First-principles data

NbMnCoAl (F-43m) was studied in r2SCAN, where its volume equals 12.9 Å³ per atom.
Ge3Si7 (Cm) was studied in LDA, where its volume equals 20.3 Å³ per atom.
Within PET-OMat-S (machine-learned potential), Chevrel-phase Mo6TlS8 is found to have a volume of 19.7 Å³ per atom.
Al2Ga2P3As (No. 6) was studied in PBE, where its volume equals 21.7 Å³ per atom.
Zr4CN3 (No. 166) (biaxially strained by +0.75% in the (10-10) plane) was studied in PET-OMAD-S (machine-learned potential), where its volume equals 12.1 Å³ per atom.
Within SevenNet-0 (machine-learned potential), Sb2Ga2PAs3 (No. 8) is found to have a volume of 25.4 Å³ per atom.
NbTiAl10 (No. 148) was studied in r2SCAN, where its volume equals 16.0 Å³ per atom.
Within LDA, Fe5Co6Pt (No. 47) is found to have a volume of 10.9 Å³ per atom.
Si3Sn (P-4m2) (-0.8% biaxial strain in the (001) plane) was studied in PBE, where its volume equals 23.7 Å³ per atom.
When C (Fd-3m) is measured, the volume is 5.67 Å³/atom (323 K, diffraction). C (No. 166) (relaxed from R-3m polymorph 2) was studied in rVV10, where its volume equals 9.1 Å³ per atom.
As measured, NbN (Fm-3m) has a volume of 10.57 Å³/atom (diffraction). Within PBEsol, NbN (No. 225) is found to have a volume of 10.4 Å³ per atom.
When Si3N4 (P63/m) at ambient pressure is measured, the volume is 10.39 Å³/atom (200 K, diffraction). Within PBE, willemite-II Si3N4 (at 20 gigapascals) is found to have a volume of 9.1 Å³ per atom.